Simulation summary

* KZnB3O6 in P-1, #2: HSE06 lattice constant a 6.899 Å, lattice constant b 6.881 Å, lattice constant c 7.066 Å; vs experiment: a = 6.744, b = 6.926, c = 7.072 Å (triclinic, edge-sharing BO4, 298 K, powder XRD, on the paper's own axes)
* KCo2Se2 in I4/mmm, #139: PBEsol lattice constant a 3.803 Å, lattice constant c 13.02 Å, density 5.555 g/cm³, mean distance to the nearest neighbour 2.511 Å, mean distance from K to its 20 nearest neighbours 3.596 Å; vs experiment: a = 3.867 Å (powder, Rietveld refinement)
* Mo3B2 in P4/mbm, #127, germanium-on-molybdenum substitution (6-fold site), 8.33% Ge substitution: r2SCAN lattice constant a 6.025 Å, lattice constant c 3.158 Å, mean distance from the doped site to its 6 nearest neighbours 2.451 Å, change in volume per atom 0.823 %
* Cd3Hg2Se2Te3 in Cm, #8, vanadium-on-cadmium substitution (next to 4 Te), 1 out of 9: r2SCAN lattice constant a 14.95 Å, lattice constant b 4.519 Å, lattice constant c 11.09 Å, mean distance from the doped site to its 4 nearest neighbours 2.705 Å, change in volume per atom -0.598 %
* SnSSe in I2_12_12_1, #24, arsenic-on-selenium substitution, 25% As substitution: HSE06 lattice constant a 5.863 Å, lattice constant b 6.132 Å, lattice constant c 10.37 Å, mean distance from the doped site to its 2 nearest neighbours 2.623 Å, change in volume per atom -2.277 %
* ZrTiPd in I4mm: r2SCAN lattice constant a 3.192 Å, lattice constant c 10.61 Å, density 7.540 g/cm³, mean distance to the nearest neighbour 2.787 Å, shortest distance between two atoms 2.712 Å
* BaPdSiGe2 in I4mm, As substituting for Ge, 1 in 10: r2SCAN lattice constant a 4.552 Å, lattice constant c 10.17 Å, mean distance from the doped site to its 4 nearest neighbours 2.622 Å, change in volume per atom 0.077 %
* T′-lanthanum cuprate in I4/mmm, #139, titanium-on-copper substitution, 1 out of 5: r2SCAN lattice constant a 4.021 Å, lattice constant c 12.58 Å, mean distance from the doped site to its 4 nearest neighbours 1.946 Å, change in volume per atom 1.152 %
* YSc2In3N6 in P4/mmm, #123, zirconium-on-yttrium substitution, 1 out of 4: r2SCAN lattice constant a 3.283 Å, lattice constant c 13.89 Å, mean distance from the doped site to its 6 nearest neighbours 2.250 Å, change in volume per atom -1.027 %
* InAlN2 in Pm, #6, phosphorus-on-nitrogen substitution (site 3 of 8), 1 out of 16: r2SCAN lattice constant a 7.952 Å, lattice constant b 3.354 Å, lattice constant c 8.019 Å, mean distance from the doped site to its 4 nearest neighbours 2.296 Å, change in volume per atom 4.022 %
* indium niobate (InNbO4) in P2/c, #13, erbium-on-niobium substitution, 1 out of 4: PBEsol lattice constant a 4.876 Å, lattice constant b 5.838 Å, lattice constant c 5.217 Å, mean distance from the doped site to its 6 nearest neighbours 2.132 Å, change in volume per atom 2.728 %
* CoCu3Al in I4mm, #107: PBEsol lattice constant a 2.662 Å, lattice constant c 16.56 Å, density 7.828 g/cm³, mean distance to the nearest neighbour 2.490 Å, shortest distance between two atoms 2.455 Å
* AgTeF6 in P-31c, #163: PBEsol lattice constant a 5.727 Å, lattice constant c 10.47 Å
* FeCoPt2 in Cm, #8: PBEsol lattice constant a 8.850 Å, lattice constant b 2.680 Å, lattice constant c 4.563 Å
* θ-manganese mononitride, antimony-on-manganese substitution, 1 out of 16: r2SCAN lattice constant a 3.020 Å, lattice constant c 4.207 Å, mean distance from the doped site to its 6 nearest neighbours 2.101 Å, change in volume per atom 4.274 %
* Ti5Mo3C2N2 in C2, #5: r2SCAN lattice constant a 5.887 Å, lattice constant b 8.673 Å, lattice constant c 5.949 Å